First-principles data

In the lab, WS2 (R3m) shows a volume of 17.74 Å³/atom (diffraction). According to MACE-MPA-0+D3(BJ) (machine-learned potential), 3R-tungsten disulfide [R3m] has a volume of 17.7 Å³/atom. At the r2SCAN+D3(BJ)-ATM level, SnMgO2 [P42mc] shows a volume of 17.0 Å³/atom. At the RPBE+SOC level, InScN2 [P4/mmm] (+1% uniaxial strain along [001]) shows a volume of 12.7 Å³/atom. According to DFT-PBE, antiperovskite ZnCo3N has a volume of 10.5 Å³/atom. At the DFT-r2SCAN level, GaAlSc4N6 [C2/m] shows a volume of 10.5 Å³/atom. At the DFT-PBEsol level, TiNiGeSi [Pm] (+1.6% biaxial strain in the (001) plane) shows a volume of 14.1 Å³/atom. According to PET-OMat-S (machine-learned potential), PdCoSi2 [P4/mmm] has a volume of 12.5 Å³/atom. Experimentally, unstrained PbMo6S8 (R-3) has a volume of 18.63 Å³/atom (diffraction). At the SevenNet-0 (machine-learned potential) level, PbMo6S8 [R-3] (+1.5% biaxial strain in the (0001) plane) shows a volume of 19.7 Å³/atom. According to SevenNet-0 (machine-learned potential), CuBa2Se3 [P-6] has a volume of 39.8 Å³/atom. As measured, unstrained HgTe (F-43m) has a volume of 33.50 Å³/atom (diffraction). According to DFT (LDA), HgTe [F-43m] (+0.8% uniaxial strain along [110]) has a volume of 34.0 Å³/atom. At the SevenNet-l3i5 (machine-learned potential) level, In2AsSb [P4mm] (started as P4mm) shows a volume of 27.4 Å³/atom. According to Tersoff (force field), Ge3Si7 [Cm] (-2% biaxial strain in the (100) plane) has a volume of 20.2 Å³/atom. At the WC level, GeSi9 [R3m] shows a volume of 20.6 Å³/atom. At the GFN1-xTB (tight binding) level, PtCo3Si4 [Pm] shows a volume of 13.3 Å³/atom. At the Stillinger-Weber (force field) level, HgCd4S2Te3 [Cm] (+1% biaxial strain in the (100) plane) shows a volume of 30.3 Å³/atom. According to DFT-PBEsol, Ca6Sb3Br2Cl [P31m] has a volume of 34.3 Å³/atom. According to PET-OMAD-S (machine-learned potential), Bi2AgSb2 [P-3m1] (at 2 GPa) has a volume of 25.3 Å³/atom. When CrB (Cmcm) is measured, the volume is 8.50 Å³/atom (diffraction). At the SevenNet-l3i5 (machine-learned potential) level, orthorhombic chromium monoboride shows a volume of 8.4 Å³/atom. According to DFT-PBEsol, MoNbN2 [Cm] has a volume of 10.2 Å³/atom. As measured, unstrained BaGeP2O8 (C2/m) has a volume of 12.95 Å³/atom (293 K, diffraction). According to CHGNet 0.3.0 (machine-learned potential), yavapaiite-type BaGeP2O8 (-3% uniaxial strain along [100]) has a volume of 13.4 Å³/atom. At the PET-OMAD-S (machine-learned potential) level, In2GaP3 [Cm] (-0.5% biaxial strain in the (001) plane) shows a volume of 23.4 Å³/atom. According to DFT-PBEsol, SiGe [Pmma] (-3% biaxial strain in the (100) plane) has a volume of 20.4 Å³/atom. At the DFT-PBE level, HfTiRu2O8 [P2/m] (+1.2% uniaxial strain along [100]) shows a volume of 11.4 Å³/atom. According to DFT-PBEsol, Cd3ZnS3Se [P1] (P1 order with 46% unlike pairs) has a volume of 24.1 Å³/atom.